Calculated properties

According to LDA, TaLi5O5 (C2/m) (remark: without LO-TO splitting) has a highest-frequency Γ mode without LO–TO splitting of 761 cm^-1.
At the SevenNet-l3i5 (machine-learned potential) level, rocksalt LaN (Fm-3m) (remark: without LO-TO splitting) shows a highest-frequency Γ mode without LO–TO splitting of 132 cm^-1.
According to MACE-MPA-0+D3(BJ) (machine-learned potential), TiSiN2O (Cc) (remark: doubtful: it relaxed to a cell whose proportions differ from the given one's by over 8%; without LO-TO splitting) has a highest-frequency Γ mode without LO–TO splitting of 929 cm^-1.
According to PBEsol, zincblende BP ((001) biaxial strain, ε = +2.25%) (remark: without LO-TO splitting) has a highest-frequency Γ mode without LO–TO splitting of 800 cm^-1. Experiment gives unstrained BP (zinc blende, F-43m) a highest zone-centre phonon of 794 cm⁻¹ (300 K, Raman scattering).
According to PBEsol, HfZrO4 (P4/mmm) (under 10 GPa) (remark: without LO-TO splitting) has a highest-frequency Γ mode without LO–TO splitting of 715 cm^-1.
At the PET-OMat-S (machine-learned potential) level, Zn2Be2S3Se (P3m1) (remark: without LO-TO splitting) shows a highest-frequency Γ mode without LO–TO splitting of 587 cm^-1.
According to MACE-MPA-0 (machine-learned potential), NbWO4 (P21/c) (remark: doubtful: it relaxed to a cell whose proportions differ from the given one's by over 8%; without LO-TO splitting) has a highest-frequency Γ mode without LO–TO splitting of 556 cm^-1.
According to PBEsol, FeTeSe (Pmn21) (+1.5% [010] uniaxial strain) (remark: without LO-TO splitting) has a highest-frequency Γ mode without LO–TO splitting of 291 cm^-1.
According to PET-MAD-S 1.6 (machine-learned potential), MoW2HfN4 (P-3m1) (remark: without LO-TO splitting) has a highest-frequency Γ mode without LO–TO splitting of 575 cm^-1.
According to PBEsol, 4H-ZnSe ((0001) biaxial strain, ε = +3.6%) (remark: without LO-TO splitting) has a highest-frequency Γ mode without LO–TO splitting of 228 cm^-1. Experiment gives unstrained ZnSe (zinc blende, F-43m) a highest zone-centre phonon of 205 cm⁻¹ (powder, 300 K, Raman scattering).
At the PBE level, CaPbO2 (Pmma) (remark: without LO-TO splitting) shows a highest-frequency Γ mode without LO–TO splitting of 306 cm^-1.
At the MACE-MPA-0 (machine-learned potential) level, HfY2SiO7 (Cm) (remark: without LO-TO splitting) shows a highest-frequency Γ mode without LO–TO splitting of 903 cm^-1.
At the MACE-MPA-0 (machine-learned potential) level, TiZrCa2O6 (P4mm) (remark: doubtful: it relaxed to a cell whose proportions differ from the given one's by over 8%; without LO-TO splitting) shows a highest-frequency Γ mode without LO–TO splitting of 758 cm^-1.
According to PET-OMat-S (machine-learned potential), Sn2Ge3Si3 (Cm) (remark: without LO-TO splitting) has a highest-frequency Γ mode without LO–TO splitting of 401 cm^-1.
According to PBE, γ-MoC (+1% [0001] uniaxial strain) (remark: without LO-TO splitting) has a highest-frequency Γ mode without LO–TO splitting of 582 cm^-1.
According to PET-MAD-S 1.6 (machine-learned potential), Rb2Cs2Se3S3 (Cm) (remark: without LO-TO splitting) has a highest-frequency Γ mode without LO–TO splitting of 447 cm^-1.